MACE-MPA-0 (machine-learned potential) run on Mg4Ag4BiSb3 (I4mm) finished: bulk elastic modulus = 51 GPa
DFT (PBEsol) run on Hf6FeNi (I4/mmm), (100) surface, 8.9 Å film finished: DOS within ~0.2 eV of E_F = 1.026 states/eV per atom
DFT (PBEsol) run on tetragonal Rh-Pt-Zn compound Rh4Pt5Zn (P4/mmm) (remark: without LO-TO splitting) finished: top zone-centre optical mode = 223 cm-1
HSE06+D3(BJ) run on monoclinic InSb3S6 (P2_1/m), sheet, 1-layer finished: computed band gap = 1.8 eV
MACE-MPA-0 (machine-learned potential) run on tetragonal SrCoNiP2 (strontium cobalt nickel phosphide) (I-4m2) finished: cell volume per atom = 17 Å³/atom
r²SCAN+D3(BJ)-ATM run on cubic Ta-Rh-Cu-Ga compound TaRhCuGa (F-43m), neutral Cu vacancy, 32 atoms per supercell finished: computed energy gap between occupied and unoccupied states = 0.000 eV
hybrid DFT (HSE06) run on orthorhombic ZnSnO3 (zinc tin oxide) (Pnc2), (010) surface plane, 11.7-Å-thick slab finished: computed E_g (direct) = 2.562 eV [expt.: bulk ZnSnO3 (R-3): band gap = 3.7 eV (powder, optical absorption)]
DFT (r2SCAN) run on orthorhombic In3Al3B2N8 (Cmm2), Sn at the In position (site 2 of 2), 1 in every 6 substituted finished: total magnetic moment per cell = 1 μ_B, maximum atom-resolved spin moment = 0.112 μ_B
DFT (r2SCAN) run on CdBiS2Cl (C2/m), (100) surface, 12.7 Å film finished: ionization potential = 5.2 eV
HISS run on triclinic Li5CuO4 (lithium copper oxide) (P-1), (100) surface plane, 13.2-Å-thick slab (remark: doubtful: it includes the strain energy of another functional's geometry) finished: specific surface energy = 0.6 J/m^2
r²SCAN+rVV10 run on trigonal CoPtNi2Si5 (cobalt platinum nickel silicide) (P3m1), (11-20) surface plane, 5.6-Å-thick slab finished: DOS within ~0.2 eV of E_F = 0.390 states/eV per atom
DFT (r2SCAN) run on cubic Ti-W-Al compound Ti2WAl (Fm-3m) finished: mean magnitude of the group velocity on the Fermi surface = 3.327 10⁵ m/s
RS-DDH run on orthorhombic In2GaAl2As5 (indium gallium aluminum arsenide) (Imm2), neutral Al on the As site (site 1 of 5), 30 atoms per supercell (remark: doubtful: the moment doesn't fit the electron count, so bands are partly filled on this k-mesh) finished: total magnetic moment per cell = 1 μ_B, maximum atom-resolved spin moment = 0.089 μ_B
vdW-DF3-opt1 run on tetragonal Ti2Rh4Ni2B (titanium rhodium nickel boride) (I4/mmm), Hf at the Ti position, 1 in every 8 substituted finished: DOS within ~0.4 eV of E_F = 0.559 states/eV per atom
HSE06+D3 run on As2S2Se (P21/c) finished: computed band gap = 2.0 eV [expt.: As2S2Se (amorphous): optical gap = 2.1 eV]
DFT (PBEsol) run on (10-11)-oriented hexagonal Ti-Ta compound Ti2Ta surface (P6/mmm), 11.3-Å-thick slab (remark: doubtful: a label or description may not fit the structure that was computed) finished: E_vac − E_F = 4.6 eV